DFT results

Compound; Space group; Case; measured; Theory; Remark; Highest Γ-point phonon frequency [cm^-1]
rhombohedral ordered Si0.5Ge0.5; R-3m, rhombohedral; uniaxial strain ∥ [11-20]: +2%, transverse dimensions constant; Si0.5Ge0.5 (diamond-type random alloy, Fd-3m): highest zone-centre phonon = 490 cm⁻¹ (film, 300 K, Raman scattering); PET-OMat-S (machine-learned potential); without LO-TO splitting; 453
orthorhombic MoTa; Cmmm, orthorhombic; applied [100]–[010] shear of +1.2%; -; PET-MAD-S 1.6 (machine-learned potential); without LO-TO splitting; 187